Calculated properties

monoclinic Tl4Au3Te4 [P2/m, No. 10] by r2SCAN+rVV10 => formation energy -0.18 eV/atom
monoclinic CsHgSeF [C2/m, No. 12] by HSE06 => formation energy -1.44 eV/atom
monoclinic lithium metavanadate [P2_1/m, No. 11] by r2SCAN+rVV10 => formation energy -2.54 eV/atom
NaLaFeN2 [I4mm] by r2SCAN => formation energy -0.53 eV/atom
orthorhombic WIBr2 [Amm2, No. 38] by HSE06+D3 => formation energy -0.30 eV/atom
orthorhombic GaCr4Se8 [Imm2, No. 44] by PBE => formation energy -0.54 eV/atom
monoclinic cobalt chloride [P2_1/c, No. 14] by PBE => formation energy -0.43 eV/atom; vs observed: CoCl2 (R-3m): formation enthalpy = -313 kJ/mol (298 K, assessed thermochemical data)
orthorhombic CoCrO2(OH)2 [Pmc2_1, No. 26] by r2SCAN+U+rVV10 => formation energy -1.52 eV/atom
cubic Ba2LuOsO6 [Fm-3m, No. 225] by PBE => formation energy -2.48 eV/atom
triclinic Na5LiSi2O7 [P1, No. 1] by r2SCAN => formation energy -2.40 eV/atom
alpha-lanthanum sulfide by r2SCAN => formation energy -2.52 eV/atom; vs observed: formation enthalpy = -1287 kJ/mol (orthorhombic)
hexagonal Zr7As3 [P6_3mc, No. 186], non-spin-polarized by PBE => formation energy -0.79 eV/atom
ScCrO2(OH)2 [Fdd2] by HSE06 => formation energy -2.27 eV/atom
orthorhombic ordered Hf0.5Zr0.5B4 [Amm2, No. 38] by r2SCAN => formation energy -0.50 eV/atom
CaAgSi2 [Cmcm] by r2SCAN => formation energy -0.35 eV/atom
hexagonal RbKO [P-62m, No. 189] by r2SCAN+rVV10 => formation energy -1.16 eV/atom